With r2SCAN+D3(BJ), we obtain for ZnK3F6 (P-1, No. 2) (under biaxial strain of -1.5% in the (001) plane) a volume of 15.8 Å3/atom. With HSE03, we obtain for SnInPd (F-43m, No. 216) (remark: without LO-TO splitting) a highest-frequency Γ mode without LO–TO splitting of 144 1/cm. With PET-OMat-S+D3(BJ) (machine-learned potential), we obtain for BiSbSTeSe (Cm, No. 8) (under biaxial strain of +1% in the (100) plane) a volume of 28.6 Å3/atom. With PBEsol, we obtain for IrPdTi2La (I4mm, No. 107) a bulk modulus K of 126 GPa. Calculations on Cs2TeSOF4 (Cm, No. 8) with PBEsol yield an electron effective mass of 0.99 m₀. With PBEsol, we obtain for VMo (Pm-3m, No. 221) (remark: without LO-TO splitting) a highest-frequency Γ mode without LO–TO splitting of 300 1/cm. With r2SCAN, we obtain for NbRuRhPt (Pmmm) a density of states within about 0.2 eV of the Fermi energy of 0.495 states/eV per atom and an average electron speed at the Fermi level of 5.504 10⁵ m/s. With SevenNet-0 (machine-learned potential), we obtain for ZrHf2Sc9 (Immm, No. 71) (-0.75% [010] uniaxial strain) (remark: without LO-TO splitting) a highest-frequency Γ mode without LO–TO splitting of 161 1/cm. With rVV10, we obtain for WOCl4 (I4) a lowest Γ-point phonon frequency excluding acoustic modes (imaginary reported as negative) of 83.45 1/cm. With PBEsol, we obtain for PbNa2I4 (Cmmm, No. 65) ((001) in-plane biaxial strain of +2.4%, no out-of-plane cell relaxation) a lowest Γ-point phonon frequency excluding acoustic modes (imaginary reported as negative) of 30.22 1/cm, a mean clamped-ion dielectric constant of 4.214 and a long-wavelength index of refraction (isotropic average) of 2.053. Calculations on CaLi2OS (P4/mmm, No. 123) with SevenNet-l3i5 (machine-learned potential) yield an elastic constant C44 of 35.88 GPa, an isotropic Poisson ratio (VRH) of 0.238, an isotropic aggregate VP of 7.400 km/s, a transverse acoustic velocity vT in polycrystalline form of 4.337 km/s and a ΘD (elastic) of 583.6 K. With vdW-DF-cx, we obtain for LiGaSSe (R3m) (remark: doubtful: it includes the strain energy of another functional's geometry) an E_form of -0.70 eV per atom. Measurements on PtCu3 (Pm-3m) find a formation enthalpy of -43.19 kJ/mol (powder, direct synthesis calorimetry). With PBEsol, we obtain for PtCu3 (Pmm2, No. 25) an E_form of -0.09 eV per atom. Calculations on MgBeZn2Te4 (R3m) with LAK yield an electron effective mass of 0.16 m₀. With optB86b-vdW, we obtain for WC (P21/m) a density of states within about 0.4 eV of the Fermi energy of 0.417 states/eV per atom. With MGGAC, we obtain for TaW3Ru2 (Cmmm) a density of states within about 0.2 eV of the Fermi energy of 0.968 states/eV per atom. Calculations on HgCd3Se4 (R3m, No. 160) (lattice parameters set to Cd3HgS4 values) with HSE06 yield a theoretical minimum direct band gap of 1.129 eV. With MACE-MPA-0 (machine-learned potential), we obtain for In2Al5As4Bi3 (R3m, No. 160) (+0.8% [1-100] uniaxial strain) a lowest Γ-point phonon frequency excluding acoustic modes (imaginary reported as negative) of 18.06 1/cm. Experiment gives GeP (C2/m) a volume of 20.75 Å³/atom (90 K, diffraction). With r2SCAN+D3(BJ), we obtain for GeP (R3m, No. 160) a volume of 21.7 Å3/atom. Calculations on Ni4CaO8 (R-3m, No. 166) (-1.5% [0001] uniaxial strain) with HSE06 yield a volume of 11.7 Å3/atom. With HSE06, we obtain for Sr4SeTe3 (Cmmm, No. 65) a volume of 35.8 Å3/atom. Calculations on ScZrAl (P4/nmm) with HSE06 yield a lowest Γ-point phonon frequency excluding acoustic modes (imaginary reported as negative) of 98.46 1/cm. With revTPSS, we obtain for tetragonal TiPbO3 (P4mm, No. 99) a theoretical energy gap of 1.86 eV. Calculations on Ba3As3P3N8O6 (P1) with LDA yield an electron effective mass of 0.55 m₀.